First-principles data

[optB88-vdW] In3NAs2 in P3m1, +2% biaxial strain in the (10-10) plane, other dimensions held: density of states within about 0.2 eV of the Fermi level = 0.142 states/eV per atom
[r2SCAN+D4+SOC] Ga1 La1 Zn1 in C2/m, no. 12, fixed LaGaAl cell: density of states within about 0.2 eV of the Fermi level = 0.602 states/eV per atom
[HSEsol] In2 Pt2 Sr1 in I4/mmm, no. 139: density of states within about 0.2 eV of the Fermi level = 0.424 states/eV per atom
[DFT (LDA)] Ag1 Au1 La1 Zn1 in R3m, no. 160: density of states within about 0.2 eV of the Fermi level = 0.667 states/eV per atom, mean Fermi velocity = 4.668 10⁵ m/s
[DFT-PBEsol] AlPt in Pm-3m, on the lattice of ScPt: density of states within about 0.2 eV of the Fermi level = 0.385 states/eV per atom
[DFT-HSE06] C1 N1 Nb2 Ti2 in Pm, no. 6: density of states within about 0.2 eV of the Fermi level = 0.352 states/eV per atom
[OFR2] Co1 Cr1 Fe1 Si1 in F-43m, no. 216 (remark: doubtful): density of states within about 0.2 eV of the Fermi level = 0.653 states/eV per atom, mean Fermi velocity = 1.932 10⁵ m/s, spin polarisation near the Fermi level = 60.97 %, largest spin moment on one atom = 2.505 μB
[r2SCAN+SOC] Sc2ZrAg3 in P4/mmm, on the lattice of Sc2ZrPd3: density of states within about 0.2 eV of the Fermi level = 0.879 states/eV per atom
[DFT-r2SCAN] Ni1 Pt1 in R-3m, no. 166: density of states within about 0.2 eV of the Fermi level = 0.618 states/eV per atom, mean Fermi velocity = 5.454 10⁵ m/s, spin polarisation near the Fermi level = -42.61 %, largest spin moment on one atom = 0.984 μB [experimental value: Ni0.5Pt0.5 (alloy, Fm-3m): ordered moment = 0.28 μB (for Ni, magnetic diffuse neutron scattering)]
[DFT-PBEsol] N3 Sc2 Zr1 in Immm, no. 71: density of states within about 0.2 eV of the Fermi level = 0.186 states/eV per atom
[N12] Pt1 Ta5 in C2/m, no. 12, (100) plane strained biaxially by -0.75%: density of states within about 0.2 eV of the Fermi level = 0.657 states/eV per atom, energy relative to the unstrained cell = 2.075 meV/atom, mean in-plane stress, positive in tension = -2.417 GPa
[LAK] rock-salt HgS in Fm-3m: density of states within about 0.2 eV of the Fermi level = 0.454 states/eV per atom, mean Fermi velocity = 4.302 10⁵ m/s
[HSEsol] C2 Ta1 Ti3 in Pm, no. 6: density of states within about 0.2 eV of the Fermi level = 0.467 states/eV per atom
[DFT-HSE06] Pd1 Sb2 in Pnnm, no. 58: density of states within about 0.2 eV of the Fermi level = 0.320 states/eV per atom
[PBEsol+SOC] moncheite (PtTe2): density of states within about 0.2 eV of the Fermi level = 0.446 states/eV per atom, mean Fermi velocity = 5.002 10⁵ m/s
[r2SCAN+SOC] C1 N2 Ta6 in P312, no. 149: density of states within about 0.2 eV of the Fermi level = 0.290 states/eV per atom